crystal; symmetry; case; theory; remark; result; observed
YCrF6; R-3; -; r2SCAN+rVV10; -; largest spin moment on one atom 2.542 μB; -
trinickel silicide; Fm-3m; -; DFT (PBEsol); -; energy of formation -0.43 eV/atom; Ni3Si (Pm-3m): formation enthalpy -149.1 kJ/mol (298 K)
Hg3Cd3SeTe5; P3m1; -; DFT (PBEsol); -; "shear modulus (Hill average) 13.22 GPa; Young's modulus (Hill average) 35.91 GPa; elastic constant C11 60.68 GPa; elastic constant C12 36.33 GPa; elastic constant C13 28.59 GPa; elastic constant C33 72.46 GPa"; -
Ti4WCo3; P4/mmm; -; HSE06 hybrid DFT; -; "density of states within about 0.2 eV of the Fermi level 0.614 states/eV per atom; elastic constant C11 213.2 GPa; elastic constant C12 282.1 GPa; elastic constant C13 104.7 GPa; elastic constant C33 356.5 GPa; elastic constant C44 67.71 GPa"; -
W2V3C5; P-6m2; -; DFT (PBEsol); -; phonon-limited resistivity at 300 K 55.5 μΩ cm; -
wurtzite beryllium oxide; P6_3mc; -; rVV10; -; volume 7.0 Å³/atom; volume 6.90 Å³/atom (diffraction)
LaLi5F8; I-4m2; -; DFT (PBEsol); without LO-TO splitting; top optical phonon 536 cm-1; -
NiAuAl2; P3m1; -; EAM (force field); doubtful: it relaxed to a cell whose proportions differ from the given one's by over 8%; "shear modulus (Hill average) 28.73 GPa; Young's modulus (Hill average) 78.93 GPa; elastic constant C11 166.8 GPa; elastic constant C12 100.4 GPa; elastic constant C13 73.30 GPa; elastic constant C33 128.8 GPa"; -
BeAg2PbO4; I-4; -; MACE-MPA-0 (machine-learned potential); -; "shear modulus (Hill average) 17.77 GPa; Young's modulus (Hill average) 49.81 GPa; elastic constant C11 109.7 GPa; elastic constant C12 83.39 GPa; elastic constant C13 71.81 GPa; elastic constant C33 92.85 GPa"; -
ordered Hf0.5Zr0.5Ni2Al; P-6m2; -; DFT (PBEsol); -; bulk modulus 166 GPa; -
zinc selenide; P6_3/mmc; -; WC; -; volume 18.3 Å³/atom; ZnSe (F-43m): volume 22.55 Å³/atom (diffraction)
SiGe4C; P3m1; +2.25% uniaxial strain along [1-100]; PET-MAD-S 1.6 (machine-learned potential); -; volume 18.9 Å³/atom; -
niobium gallium carbide; R3m; -; DFT-LDA; -; "density of states within about 0.2 eV of the Fermi level 0.397 states/eV per atom; mean Fermi velocity 4.713 10⁵ m/s"; -
MgIn3; Pm-3m; -; r2SCAN meta-GGA; without LO-TO splitting; top optical phonon 161 cm-1; -
half-Heusler YNiBi; -; pressurized to 2 GPa; GW (G0W0 from PBE); doubtful: the step to a band edge, which was taken from another method's bands, may not hold here; calculated band gap 0.73 eV; -
Ca2Ga2O5; Fmmm; -; HSE06 hybrid DFT; -; volume 12.2 Å³/atom; -
Ca3SnF2; Cmcm; +0.8% (001) biaxial strain; HSE06 hybrid DFT; -; calculated band gap 1.52 eV; -
wurtzite cadmium oxide; P6_3mc; Cmc21 symmetry before relaxation; DFT-LDA; doubtful: it includes the strain energy of another functional's geometry; energy relative to the wurtzite structure -0.020 meV/atom; -
Bi3AsSe3Te3; R3m; -; r2SCAN+D3(BJ); -; energy of formation -0.27 eV/atom; -
CsInW2O8; P-3m1; -; DFT (PBEsol); without LO-TO splitting; top optical phonon 999 cm-1; -
FeCoSnSi3; C2; -; r2SCAN meta-GGA; -; "density of states within about 0.4 eV of the Fermi level 0.578 states/eV per atom; highest zone-centre vibration of the computed cell 366.7 cm⁻¹; energy of mixing from FeCoSn4 and FeCoSi4 in the I422 structure 154.6 meV/atom"; -
Pt3Se4Te2; P3m1; at 2 GPa; rVV10; without LO-TO splitting; top optical phonon 199 cm-1; -
LaNiO3; R-3c; -; DFT (PBEsol); -; "density of states within about 0.4 eV of the Fermi level 0.390 states/eV per atom; spin polarisation near the Fermi level -11.41 %; largest spin moment on one atom 0.197 μB"; -
Sr3Ca3GeS8; R-3m; -; r2SCAN meta-GGA; -; hole mass (harmonic mean over directions) 0.616 m_e; -